DFT results

With r²SCAN+rVV10 shifted to the HSE06 gap, we obtain for monoclinic CaCl8Np2 (C2/m) a refractive index at 589 nm at 36° to the c axis of 1.81, an index of refraction at 36° to the a-axis for a wavelength of 589 nm of 1.87 and a n (E ∥ b, λ = 589 nm) of 1.96.

With r²SCAN+rVV10 shifted to the HSE06 gap, we obtain for monoclinic MgS3Si (P2_1/m) a refractive index at 589 nm at 28° to the c axis of 2.19, a n (E ∥ b, λ = 589 nm) of 2.25 and an index of refraction at 21° to the a-axis for a wavelength of 589 nm of 2.32.

With r²SCAN shifted to the HSE06 gap, we obtain for monoclinic AlLi4O6Ru (C2) an index of refraction at 589 nm for light polarized perpendicular to the ab-plane of 2.12, a refractive index for 589 nm light polarised at an angle of 19° to the b-axis of 2.27 and an index of refraction at 19° to the a-axis for a wavelength of 589 nm of 2.33.

Calculations on tetragonal AsBr5Cs2 (I4mm) with r²SCAN+rVV10 shifted to the HSE06 gap yield a n(E ⊥ c) at 589 nm of 2.14 and a refractive index at 589 nm for light polarized along c of 1.87.

Calculations on trigonal Br6CeMn (P-31m) with r²SCAN+U+rVV10 shifted to the HSE06 gap yield a n(E ⊥ c) at 589 nm of 2.21 and a refractive index at 589 nm for light polarized along c of 2.91.

With r²SCAN shifted to the HSE06 gap, we obtain for monoclinic SrMoO3(HAsO4)·H2O (C2/c) an index of refraction at 15° to the a-axis for a wavelength of 589 nm of 1.74, a refractive index at 589 nm at 11° to the c axis of 1.91 and a n (E ∥ b, λ = 589 nm) of 1.94.

Calculations on rhombohedral BrKO3 (R3m) with r²SCAN shifted to the HSE06 gap yield a n(E ⊥ c) at 589 nm of 1.84 and a refractive index at 589 nm for light polarized along c of 1.61. As measured, it has a refractive index of 1.678 (powder, at 589 nm, in the basal plane, grain immersion) and a refractive index of 1.599 (trigonal, at 589 nm, along c).

With r²SCAN shifted to the HSE06 gap + SOC, we obtain for monoclinic BBiPbS4 (P2_1) an index of refraction at 589 nm for light polarized perpendicular to the ab-plane of 3.02, a refractive index n along [100] at λ = 589 nm of 3.22 and a n (E ∥ b, λ = 589 nm) of 3.66.

With r²SCAN+rVV10 shifted to the HSE06 gap, we obtain for monoclinic Bi2Na3NpTe6 (C2/m) an index of refraction at 589 nm for light polarized perpendicular to the ab-plane of 3.27, a n (E ∥ b, λ = 589 nm) of 3.65 and a refractive index n along [100] at λ = 589 nm of 3.65.

Calculations on CsAlP2Se3S4 (C2) with r²SCAN+rVV10 shifted to the HSE06 gap yield an index of refraction at 589 nm for light polarized perpendicular to the ab-plane of 2.21, a n (E ∥ b, λ = 589 nm) of 2.45 and a refractive index n along [100] at λ = 589 nm of 2.47.

With r²SCAN+rVV10 shifted to the HSE06 gap, we obtain for tetragonal AsMg4RbSb2 (P4/mmm) a n(E ⊥ c) at 589 nm of 3.26 and a refractive index at 589 nm for light polarized along c of 3.21.

With r²SCAN+rVV10 shifted to the HSE06 gap, we obtain for orthorhombic C13H12S2 (P2_12_12) a refractive index n along [100] at λ = 589 nm of 1.92, a n (E ∥ b, λ = 589 nm) of 2.10 and a refractive index at 589 nm for light polarized along c of 1.81.

Calculations on Ca4PdO6 (R-3c) with r²SCAN shifted to the HSE06 gap yield a n(E ⊥ c) at 589 nm of 2.19 and a refractive index at 589 nm for light polarized along c of 2.23.

With r²SCAN shifted to the HSE06 gap, we obtain for orthorhombic BrEuO2Sb (Cmcm) a refractive index n along [100] at λ = 589 nm of 2.28, a n (E ∥ b, λ = 589 nm) of 2.20 and a refractive index at 589 nm for light polarized along c of 2.24.

With r²SCAN+rVV10 shifted to the HSE06 gap, we obtain for orthorhombic Br4I2OsRb2 (Fmmm) a refractive index n along [100] at λ = 589 nm of 2.88, a n (E ∥ b, λ = 589 nm) of 2.75 and a refractive index at 589 nm for light polarized along c of 2.17.

Calculations on trigonal Br9Cs3GeSn2 (P-3m1) with r²SCAN shifted to the HSE06 gap + SOC yield a n(E ⊥ c) at 589 nm of 2.88 and a refractive index at 589 nm for light polarized along c of 2.86.